Compound	Symmetry	Case	Theory	Remark	Result	expt.
(010) monoclinic Cu2 In1 S1 Se2 surface	Cc	11.7 Å thick	GGA-PBEsol	-	surface formation energy 0.5 J/m²	-
rhombohedral Co8 Sc3 Zr1	R3m	V_Sc⁰ center (next to 12 Co, 3 Sc and 1 Zr), 36-atom host supercell, chemical potentials taken from the elemental phases	r²SCAN	-	defect formation energy -2.1 eV	-
SnGe5	P21	neutral Ge interstitial, 24-atom cell, Sn-rich	MACE-MPA-0 (machine-learned potential)	-	defect formation energy 0.6 eV	-
RbMgRhCl6	P312	(11-20) surface, 6.2 Å film	r²SCAN	-	electron affinity χ 5.9 eV	-
rhombohedral Ca2 Pt3 Rh1	R-3m	V_Pt⁰ center, 24-atom host supercell, chemical potentials taken from the elemental phases	r²SCAN+D3(BJ)-ATM	-	defect formation energy 2.7 eV	-
tetragonal Ag4 Cu1 In1	P4/mmm	Mg_Ag center (13-fold site), substituted fraction x = 1/16	HSE	doubtful	ΔE_sub -0.5 eV	-
rhombohedral Ba1 Ni1 O8 Se2	R-3	-	SOGGA11	-	largest on-site spin moment 1.631 μ_B	-
rhombohedral C3 Hf2 N1 Ti2	R-3m	V_N⁰ center, 32-atom host supercell, chemical potentials taken from the elemental phases	r²SCAN	-	defect formation energy 2.9 eV	-
hexagonal As1 Au1 Sr1	P-6m2	-	MACE-MPA-0 (machine-learned potential)	-	volume 26 Å³/atom	-
L21 ThAu2In	-	-	r²SCAN+SOC	doubtful: it includes the strain energy of another functional's geometry	ΔHf -0.7 eV/atom	-
(10-10) trigonal In2 Mg1 Rh3 surface	P-3m1	11.6 Å thick	r²SCAN+D3(BJ)-ATM	-	average DOS within approximately ±0.2 eV of the Fermi level 0.392 states/eV per atom	-
CuHgF5	C2/m	Ag substituting for Hg, 1 in 4	vdW-DF2	doubtful: it includes the strain energy of another functional's geometry	ΔE_sub 0.4 eV	-
3R-GaSe	-	Si_Se center (site 2 of 2), substituted fraction x = 1/14	r²SCAN+rVV10	-	computed maximum gap around the Fermi energy 0.532 eV; computed highest occupied to lowest unoccupied eigenvalue gap 0.268 eV	undoped GaSe (R3m): band gap 2.0 eV
Sn2Ge9Si	P3m1	Ga substituting for Ge (site 7 of 9), 1 in 36	r²SCAN	-	unit-cell edge length a 4.101 Å; lattice parameter c 20.15 Å; doped-site bond distance d_avg, averaged over the 4 nearest neighbours 2.452 Å; change in average atomic volume -0.530 %	-
α-FeSO4	Cmcm	Fe_S⁰ center, supercell size: 36 atoms	HISS	-	cell spin magnetic moment 32 μ_B; largest on-site spin moment 4.045 μ_B	-
trigonal Al1 As4 Ga5 N2	P3m1	-	LDA	-	computed highest occupied to lowest unoccupied eigenvalue gap 0.000 eV	-